Calculations on K2HOCl (P21/m) (-1% uniaxial strain parallel to [001]) with PBEsol yield an average volume per atom of 20.4 Å³/atom.

With WC, we obtain for In2Ga2BN5 (I-4m2) an orientationally averaged effective hole mass (harmonic average) of 0.251 m_e.

Calculations on AgIn2 (Fm-3m) with PBEsol yield a bulk modulus B0 of 57 GPa.

With AM05+SOC, we obtain for Al2Co3RhNi2 (Fmmm) a calculated band-gap energy of 0.00 eV.

With PBEsol, we obtain for Cu2Ge3S2Se3 (R3m) (under 0.5 GPa pressure) an a of 3.702 angstrom, a c of 45.18 angstrom, a theoretical density of 6.001 g/cm³, a nearest-neighbor distance averaged over all atoms of 2.581 angstrom and an average nearest-neighbor distance at the 6-coordinate Cu site of 2.545 angstrom.

Calculations on ordered SnCl1.5Br0.5 (Cmcm) with r²SCAN+rVV10 yield an average volume per atom of 33.3 Å³/atom.

Calculations on ordered Ge0.5Sn0.5S0.5Se0.5 (R-3m) with PBEsol yield a formation energy from the elements of -0.35 eV per atom.

With r²SCAN, we obtain for HgPb2Sn2Te5 (Imm2) an average volume per atom of 32.5 Å³/atom.

Calculations on DyCoSi3 (I4mm) with PBEsol yield a magnetization M of 0.92 μB/atom.

Calculations on ordered Cd0.25Zn0.75Te0.25S0.75 (Amm2) with r²SCAN yield an electron band mass of 0.16 m_e.

With HSE06, we obtain for ordered PbSe0.5Te0.5 (Pmm2) a calculated band-gap energy of 0.85 eV. When PbSe0.5Te0.5 (alloy, Fm-3m) is measured, the band gap is 0.3 eV (300 K, optical gap).

With PBEsol, we obtain for orthorhombic tridymite (SiO2) (C2221) a total (electronic + ionic) dielectric constant of 4.0. Experimentally, SiO2 (amorphous, vitreous silica) has a static permittivity of 3.8 (293 K).

Calculations on Sr3Ca3SnS8 (R-3m) with LDA yield an orientationally averaged effective hole mass (harmonic average) of 0.538 m_e.

With PBEsol, we obtain for Cs4TlF5 (I4) an average volume per atom of 25.4 Å³/atom.

Calculations on YScN2 (Pmmn) (+1.5% biaxial strain in the (001) plane) with r²SCANh yield a calculated band-gap energy of 0.99 eV.

Calculations on Sb3AlPAs3 (R3m) with PBEsol yield a formation energy from the elements of 0.11 eV per atom.